{"compound": "MnTiO3", "space_group": "R-3c", "experimental value": "MnTiO3 (R-3): volume 10.89 Å³/atom (diffraction)", "method": "r²SCAN+U", "mean atomic volume [Å^3/atom]": 10.6}
{"compound": "Ti3TaRu4", "space_group": "Pmmm", "method": "r2SCAN", "mean atomic volume [Å^3/atom]": 14.8}